W₂NiAl₅ (P4/mmm, #123) by MACE-MPA-0 (machine-learned potential) → formation energy from the elements -0.14 eV/atom
Sc₈InGaN₁₀ (P-1, #2) by MACE-MPA-0 (machine-learned potential) → isotropic shear modulus μ (Hill approximation) 129.9 GPa, Hill-averaged Young's modulus 317.1 GPa, VRH Poisson's ratio 0.221, aggregate compressional wave velocity V_P 8.543 km s⁻¹, aggregate shear-wave velocity V_S 5.113 km s⁻¹, Debye temperature from elastic constants 747.7 K
zinc blende InP (F-43m, #216) by PET-OMat-S (machine-learned potential) → volume per atom 26.5 Å³ per atom; vs observed: volume = 25.41 Å³/atom (diffraction)
Fe₂Pt₃Pd₃ (P4mm, #99) by MACE-MPA-0 (machine-learned potential) → volume per atom 14.9 Å³ per atom
Li2Ag4O3 (P-3m1), at 4 GPa by PBEsol → volume per atom 11.9 Å³ per atom
Ir2Cu (I4/mcm), +2% biaxial strain in the (001) plane by PBEsol → lattice parameter a 6.239 Å, unit-cell edge length c 4.237 Å, density ρ 18.04 g cm⁻³, nearest-neighbor distance averaged over all atoms 2.397 Å, minimum first-shell distance around Ir 2.537 Å, longest Ir–neighbour distance in the first coordination sphere 2.829 Å
body-centered cubic Nb by PBE (remark: doubtful) → incompressibility 170 GPa; vs observed: bulk modulus = 171 GPa (isothermal, K' fixed at ultrasonic value, high-pressure X-ray diffraction)
GeSi3 (C2), -4.5% biaxial strain in the (001) plane, other dimensions held by MACE-MPA-0 (machine-learned potential) (remark: without LO-TO splitting) → highest optical phonon frequency at Γ 518 cm^-1; vs observed: Si0.75Ge0.25 (diamond-type random alloy, Fd-3m): highest zone-centre phonon = 502 cm⁻¹ (film, 300 K, Raman scattering)
NbW₂S₆, sheet, -2% biaxial strain in its plane by PBEsol → nearest-neighbor distance averaged over all atoms 2.395 Å, thickness t measured between outermost atomic centres 3.182 Å, minimum first-shell distance around W 2.386 Å, longest W–neighbour distance in the first coordination sphere 2.396 Å
La₃Tl (Pm-3m, #221) by CHGNet 0.3.0 (machine-learned potential) → volume per atom 32.9 Å³ per atom; vs observed: volume = 33.75 Å³/atom (diffraction)
AlGaMgO₄ (R3m, #160), at 3 GPa by PET-OMat-S (machine-learned potential) → volume per atom 10.5 Å³ per atom
LaNbO₄ (P-4m2, #115) by PBE (remark: doubtful) → electron effective mass m* 0.68 mₑ